Within PBE0, Cu3PSSe3 [#8] is found to have a theoretical smallest direct gap of 2.187 eV.
Zr3N4 [R-3m] (+0.8% biaxial strain in the (0001) plane) was studied in DD-RSH-CAM, where its theoretical smallest direct gap equals 2.061 eV. When unstrained Zr3N4 (cubic Th3P4 type, I-43d) is measured, the band gap is 1.6 eV (direct; spectroscopy combined with theory, soft X-ray spectroscopy).
Within HISS, Al3GaN3P [#8] (-1.5% biaxial strain in the (010) plane) is found to have a theoretical smallest direct gap of 1.758 eV, an energy relative to the unstrained cell of 5.865 meV/atom and a mean in-plane stress, positive in tension of -5.011 GPa.
AlBP2 [P-4m2] (-1% uniaxial strain along [110]) was studied in r2SCAN0, where its theoretical smallest direct gap equals 2.326 eV.
Within DD-r2SCANH, SnPS3 [#148] (-2% uniaxial strain along [11-20]) is found to have a theoretical smallest direct gap of 2.680 eV.
AlB2PAs2 [#44] (+3.6% uniaxial strain along [010], other dimensions held) was studied in HSE06, where its theoretical smallest direct gap equals 1.807 eV, its energy relative to the unstrained cell equals 15.61 meV/atom and its uniaxial stress, positive in tension equals 8.648 GPa.
SnGeSi4 [#156] (at 1 GPa) was studied in PBE0-1/3, where its theoretical smallest direct gap equals 2.039 eV.
Within HSE06, MgSnN2 [P3m1] is found to have a theoretical smallest direct gap of 0.740 eV. Experimentally, MgSnN2 (alloy, Fm-3m) has a band gap of 2.3 eV.
Within evGW0@r2SCAN, In2AlGaTe4 [I-42m] is found to have a theoretical smallest direct gap of 0.577 eV.
Within LDA, Cd2MgSe3 [#156] is found to have a theoretical smallest direct gap of 0.818 eV.
GaAlB2N4 [R3m] was studied in HSE06, where its theoretical smallest direct gap equals 5.041 eV.
CaSrNH [#160] was studied in PBEsol+D3(BJ), where its theoretical smallest direct gap equals 1.821 eV.
Within PBEsol, TiNa2Cl6 [#164] is found to have a theoretical smallest direct gap of 1.978 eV.
Within optB88-vdW, LaIBr2 [Cmc21] is found to have a theoretical smallest direct gap of 2.490 eV.
TaZrScO6 [#102] (+1.2% biaxial strain in the (001) plane) was studied in PBEsol, where its theoretical smallest direct gap equals 3.414 eV.
BeSe [#164] was studied in MVS, where its theoretical smallest direct gap equals 5.178 eV. Experiment gives BeSe (zincblende, F-43m) a smallest direct gap of 5.5 eV (direct gap at zone centre).
ordered In0.5Al0.5P [#115] (+1.5% biaxial strain in the (100) plane) was studied in r2SCANh, where its theoretical smallest direct gap equals 2.141 eV. Measurements on In0.5Al0.5P (alloy, F-43m) find a smallest direct gap of 2.61 eV (film, 6e+17 carriers per cm³, p-type cladding layer in laser structure, photoreflectance).
Within B1WC, SnAu2BeS4 [#82] (on the lattice of BeAg2SnS4) is found to have a theoretical smallest direct gap of 0.895 eV.
Within r2SCAN+rVV10, ScTlSnBr6 [P312] (+1.5% uniaxial strain along [1-100]) is found to have a theoretical smallest direct gap of 2.776 eV.
Within HSE06, BaCaZnBi2 [Cmc21] is found to have a theoretical smallest direct gap of 0.497 eV.
Within HLE16, Mg2HfO4 [Imma] is found to have a theoretical smallest direct gap of 4.414 eV.
ordered In0.25Ga0.75P0.75As0.25 [#160] (-0.5% biaxial strain in the (0001) plane) was studied in GW (G0W0 from HSE06), where its theoretical smallest direct gap equals 1.461 eV.
Within HSE06, Cd3As2O8 [#2] is found to have a theoretical smallest direct gap of 3.633 eV.
PbSb2SnO6 [#146] was studied in HSE06, where its theoretical smallest direct gap equals 3.852 eV, its hole mass (harmonic mean over directions) equals 1.382 m_e, its shear modulus (Hill average) equals 14.99 GPa, its Young's modulus (Hill average) equals 40.86 GPa, its elastic constant C11 equals 111.4 GPa and its elastic constant C12 equals 65.25 GPa.
α-PbO (+1.5% uniaxial strain along [001]) was studied in r2SCAN+rVV10, where its theoretical smallest direct gap equals 2.640 eV. When unstrained PbO (P4/nmm) is measured, the smallest direct gap is 2.84 eV (300 K, optical absorption).
InGeSbSe4 [#160] (+6.75% shear strain between [11-20] and [0001]) was studied in HSE06, where its theoretical smallest direct gap equals 0.273 eV.
Within HSE06, PbZrSrO5 [#2] is found to have a theoretical smallest direct gap of 2.728 eV.
Within r²SCAN, ordered Al1.75In0.25O3 [#6] is found to have a theoretical smallest direct gap of 3.611 eV.
ordered CdS0.6Se0.4 [#119] (+2% uniaxial strain along [001]) was studied in r²SCAN, where its theoretical smallest direct gap equals 1.210 eV.
Within mBEEF, CaSbNO2 [Ima2] is found to have a theoretical smallest direct gap of 1.224 eV.
Si2CGe [P-4m2] (-1% uniaxial strain along [100]) was studied in HSE06 (remark: doubtful), where its theoretical smallest direct gap equals 0.246 eV.
Within sX-LDA, PbSr4Te5 [#139] is found to have a theoretical smallest direct gap of 1.655 eV.